Computed values

At the PET-MAD-S 1.6 (machine-learned potential) level, rhombohedral strontium hexafluoroplumbate(IV) (#148) (remark: without LO-TO splitting) shows a maximum zone-center phonon frequency (no LO-TO splitting) of 570 1/cm.
At the optPBE-vdW level, rhombohedral KInO2 (potassium indium oxide) (#166) (on the lattice of AgInO2) shows a computed band gap of 0.69 eV.
According to PET-OMat-S (machine-learned potential), tetragonal intermetallic Ca3Ag2Ga (#123) has a cell volume per atom of 25.4 Å³ per atom.
At the r2SCAN level, tetragonal NiBeZn2S4 (nickel beryllium zinc sulfide) (#121) shows a cell volume per atom of 17.6 Å³ per atom.
According to PET-OMat-S (machine-learned potential), monoclinic In4AlN5 (indium aluminum nitride) (#8) has an enthalpy of formation of -0.22 eV atom⁻¹.
At the r2SCAN+D3(BJ) level, tetragonal carbon diselenide (#136) (at 4.5 GPa) shows a crystal density of 4.158 g/cm3, an avg. NN distance r_NN of 1.685 Å, a d_min(C–first shell) of 1.685 Å, a longest C bond length in the first coordination shell of 1.685 Å and a ΔV/V_0 of -27.00 %.
At the PBEsol level, rhombohedral ZnMn2CrO6 (zinc manganese chromium oxide) (#146) (+1.5% biaxial strain in the (0001) plane) shows a cell volume per atom of 9.7 Å³ per atom.
According to MACE-MPA-0 (machine-learned potential), CoNiAs (P4/nmm) has a cell volume per atom of 12.5 Å³ per atom.
At the AM05 level, trigonal Na2ReF6 (sodium rhenium fluoride) (#164) shows a hole conductivity effective mass (directional harmonic mean) of 4.591 m₀ and a maximum local spin moment of 2.305 μB.
At the HSE06 level, hexagonal chromium titanium aluminium carbide (#194) (at 20 GPa) shows a magnetic moment of 0.54 μB/atom.
According to r2SCAN, rhombohedral SrLa2PbO6 (strontium lanthanum lead oxide) (#148) has a bulk elastic modulus of 85 GPa.
At the TPSSh level, hexagonal NaInSbH (#186) shows a computed band gap of 1.41 eV.
According to HSE06, tetragonal intermetallic GaCu2Ag (#123) has an enthalpy of formation of -0.04 eV atom⁻¹.
According to SevenNet-l3i5 (machine-learned potential), monoclinic intermetallic LaPt4CuGa2 (#12) (+1.5% biaxial strain in the (001) plane, other dimensions held) has a strain energy per atom of 7.452 meV per atom and an average in-plane normal stress (+ tensile, − compressive) of 4.286 GPa.
At the rev-vdW-DF2 level, rhombohedral MnSn3O8 (manganese tin oxide) (#166) shows a magnetic moment of 0.25 μB/atom.
According to HSE06, rhombohedral Ba6MoWO12 (barium molybdenum tungsten oxide) (#148) (+2% biaxial strain in the (10-10) plane, other dimensions held) (remark: doubtful: two programs disagree under PBEsol) has a strain energy per atom of 8.312 meV per atom.
According to SevenNet-0 (machine-learned potential), Sc4As2Se3 (C2/m) has a polycrystalline shear modulus in the Voigt-Reuss-Hill approximation of 26.46 GPa, a VRH-averaged elastic modulus E of 66.59 GPa, a polycrystalline Poisson's ratio ν (Hill average) of 0.258, a polycrystalline longitudinal sound velocity of 4.211 km/s, a transverse elastic wave velocity in the polycrystal of 2.404 km/s and an elastic Debye temperature θ_D of 280.4 K.
According to r2SCAN, cubic Cs2NaTiCl6 (cesium sodium titanium chloride) (#225) (at 3 GPa) has a magnetic moment of 0.10 μB/atom.
According to PBEsol, triclinic Cu3Te6BrCl2 (#1) has a cell volume per atom of 25.3 Å³ per atom.
According to PBEsol, monoclinic intermetallic NiPtAu2Ag4 (#6) has a cell volume per atom of 15.7 Å³ per atom.
According to r2SCAN0, monoclinic C22H14N2 (#14) (at 1 GPa) has a computed lowest direct bandgap of 3.619 eV.
At the PET-OMat-S (machine-learned potential) level, Co4Rh (I4/m) (at 8 GPa) shows a cell volume per atom of 10.6 Å³ per atom.
At the r2SCAN-L level, Sr3Y2MoO9 (P-3m1) (on the lattice of Ba3Y2MoO9) shows an average electron effective mass of 0.91 m₀.
According to RPA@r2SCAN, monoclinic Pb2SeTe (#8) has an enthalpy of formation of -0.49 eV atom⁻¹.
At the MACE-MPA-0 (machine-learned potential) level, Cu3Au-type Sc3In shows an enthalpy of formation of -0.29 eV atom⁻¹.
According to PBEsol, Ti3CoNi2Si3 (P3m1) has an enthalpy of formation of -0.38 eV atom⁻¹.
According to PET-OMAD-S+D3(BJ) (machine-learned potential), As2S7 (P-1) has a cell volume per atom of 20.3 Å³ per atom.
At the r2SCAN level, rhombohedral YNi2TaO6 (yttrium nickel tantalum oxide) (#146) shows an average electron effective mass of 3.58 m₀.
According to HISS, tetragonal LaBi2O4Cl (#123) has a computed lowest direct bandgap of 3.168 eV. When LaBi2O4Cl (P21/c) is measured, the band gap is 2.79 eV (powder, optical absorption edge).
According to PET-OMat-S (machine-learned potential), tetragonal intermetallic U2RhCd8 (#123) has an enthalpy of formation of 0.18 eV atom⁻¹.
At the PET-MAD-S 1.6+D3(BJ) (machine-learned potential) level, hexagonal RbKNaSb (rubidium potassium sodium antimonide) (#186) (remark: without LO-TO splitting) shows a maximum zone-center phonon frequency (no LO-TO splitting) of 152 1/cm.
At the HSE06 level, hexagonal Y6NiGe2 (yttrium nickel germanide) (#189) (+2% biaxial strain in the (10-10) plane, other dimensions held) shows a density of states within about 0.2 eV of the Fermi energy of 1.004 states/eV per atom.